According to DD-RSH-CAM, Sr2Pb4Te5S (C2/m) (on the lattice of Sr2Sn4Te5S) has a calculated band gap of 1.5 eV.
According to mBEEF, AlB2-type MgB2 (P6/mmm) has an average volume per atom of 9 A^3/atom. Experimentally, it has a volume of 9.68 Å³/atom (diffraction).